Simulation summary

Formula, Symmetry, System, Theory, Remark, Result, experiment
GaIn3As4, P2/m, -, DFT-PBEsol, without LO-TO splitting, highest zone-center phonon 189 cm⁻¹, -
SrNbSbO6, P312, -, WC, -, calculated band gap 2.8 eV, -
Ti2VMoN2, Imm2, -, PET-OMAD-S (machine-learned potential), -, lowest optical phonon at the zone centre (negative if imaginary) 150.9 cm⁻¹, -
Mg6SSe2Te3, Pm, -, DFT-r2SCAN, -, formation energy -1.3 eV per atom, -
NbWMoO9, P3m1, -, PET-OMat-S (machine-learned potential), -, elastic constant C44 31.53 GPa; Poisson's ratio (Hill average) 0.373; longitudinal speed of sound in a polycrystal 6.391 km/s; transverse speed of sound in a polycrystal 2.880 km/s; elastic Debye temperature 393.3 K, -
RbYLuF7, Amm2, on the lattice of CsYLuF7, AM05, -, calculated band gap 6.4 eV, -
CaY3, P-6m2, -, WC, -, formation energy 0.1 eV per atom, -
MgHfZrIn, P2/m, -, vdW-DF3-opt1, -, density of states within about 0.4 eV of the Fermi level 0.836 states/eV per atom, -
V6Mo, R-3, "+3% biaxial strain in the (0001) plane, other dimensions held", MACE-MPA-0 (machine-learned potential), -, "energy relative to the unstrained cell 28.60 meV/atom; mean in-plane stress, positive in tension 10.33 GPa", -
BaCa3Be2N4, Amm2, -, DFT-PBEsol, -, volume 16 Å³ per atom, -
ZnO, R3m, -, HSEsol, -, volume 12 Å³ per atom, "ZnO (P63mc): volume 11.90 Å³/atom (293 K, diffraction)"
Tl2HSeBr, P21/m, +2.4% biaxial strain in the (001) plane, DFT-r2SCAN, -, calculated band gap 1.9 eV, -
Ca4CuZn, P4/mmm, -, PET-OMat-S (machine-learned potential), -, shear modulus (Hill average) 15.18 GPa; Young's modulus (Hill average) 37.90 GPa; elastic constant C11 49.05 GPa; elastic constant C12 12.63 GPa; elastic constant C13 16.28 GPa; elastic constant C33 38.22 GPa, -
In6GaAlP8, R3m, -, PET-OMAD-S (machine-learned potential), -, elastic constant C44 28.77 GPa; Poisson's ratio (Hill average) 0.295; Vickers hardness (empirical estimate) 4.925 GPa; longitudinal speed of sound in a polycrystal 5.019 km/s; transverse speed of sound in a polycrystal 2.707 km/s; elastic Debye temperature 311.5 K, -
Sc2GaN3, I4/mmm, at 9 GPa, PET-OMat-S (machine-learned potential), -, volume 11 Å³ per atom, -
Cs3RbNa2Sb2, P3m1, -, DFT (LDA), -, electron effective mass 0.15 electron masses, -
K3TaS2Se2, Fmm2, -, DFT-r2SCAN, -, static dielectric constant 7, -
BiSbSeTe2, P2/m, -1.5% uniaxial strain along [010], HSE06+D3(BJ), -, "calculated smallest direct gap 0.215 eV; energy relative to the unstrained cell 1.404 meV/atom; uniaxial stress, positive in tension -1.021 GPa", -
K2CuIrH6, P-3m1, +1% biaxial strain in the (0001) plane, vdW-DF-cx, -, calculated band gap 1.9 eV, -
Zn3Al, C2/m, -, SevenNet-0 (machine-learned potential), -, volume 15 Å³ per atom, -
TaNi2, Fd-3m, -, HSEsol, without LO-TO splitting, highest zone-center phonon 411 cm⁻¹, -
AlTaO4, C2/m, -, r2SCAN+rVV10, -, calculated band gap 4.7 eV, -
Sr2IrZn, R3m, -, r2SCAN+rVV10+SOC, -, formation energy -0.3 eV per atom, -
LiTe, P-1, -, DFT-HSE06, -, calculated band gap 0.7 eV, -